First-principles data

| Compound | Symmetry | System | Method | Result | measured |
|---|---|---|---|---|---|
| RuGa2 | Fddd | +1% isotropic strain within the (100) plane | r2SCAN | lowest optical phonon at the zone centre (negative if imaginary) 82.01 cm⁻¹; mean lattice thermal conductivity at 300 K 6.869 W/(m K); mean lattice thermal conductivity at 300 K with a single isotope of each element 7.063 W/(m K) | unstrained RuGa2 (Fddd): thermal conductivity = 7 W/(m K) (polycrystal, 95% dense, 295 K, laser flash) |
| InSb | Cmcm | - | HSE12s | lowest optical phonon at the zone centre (negative if imaginary) 14.75 cm⁻¹ | - |
| CO2 | P42/mnm | at 4 GPa | rVV10 | lowest optical phonon at the zone centre (negative if imaginary) 144.5 cm⁻¹ | - |
| LiIrSe2 | P-3m1 | - | PBEsol | lowest optical phonon at the zone centre (negative if imaginary) 187.9 cm⁻¹ | - |
| Mn3Co | Pm-3m | - | MEAM (force field) | lowest optical phonon at the zone centre (negative if imaginary) 148.8 cm⁻¹ | - |
| Mo3S2SeTe3 | Cm | at a pressure of 2 GPa | PET-OMAD-S+D3(BJ) (machine-learned potential) | lowest optical phonon at the zone centre (negative if imaginary) 87.82 cm⁻¹ | - |
| CsLaO2 | R3m | - | PBEsol | lowest optical phonon at the zone centre (negative if imaginary) 43.53 cm⁻¹; mean electronic relative permittivity 4.234; mean lattice thermal conductivity at 300 K 3.844 W/(m K); lattice thermal conductivity across the c axis at 300 K 4.529 W/(m K); lattice thermal conductivity along the c axis at 300 K 2.474 W/(m K); mean lattice thermal conductivity at 300 K with a single isotope of each element 3.844 W/(m K) | - |
| ordered ZrMoAl0.75Ga0.25 | Amm2 | - | PET-OMat-S (machine-learned potential) | lowest optical phonon at the zone centre (negative if imaginary) 52.97 cm⁻¹ | - |
| ordered Mg0.2Cd0.4Hg0.4S | Imm2 | - | PET-OMAD-S (machine-learned potential) | lowest optical phonon at the zone centre (negative if imaginary) 21.68 cm⁻¹; mean lattice thermal conductivity at 300 K 1.606 W/(m K); mean lattice thermal conductivity at 300 K with a single isotope of each element 1.629 W/(m K) | - |
| BaCoPtP2 | I-4m2 | cell parameters taken from BaCoNiP2 | r2SCAN | lowest optical phonon at the zone centre (negative if imaginary) 91.76 cm⁻¹ | - |
| V2PtSi2 | Immm | on the lattice of V2NiSi2 | PET-OMat-S (machine-learned potential) | lowest optical phonon at the zone centre (negative if imaginary) 131.3 cm⁻¹ | - |
| HgLaScCd | F-43m | - | HSE06 | lowest optical phonon at the zone centre (negative if imaginary) 64.76 cm⁻¹ | - |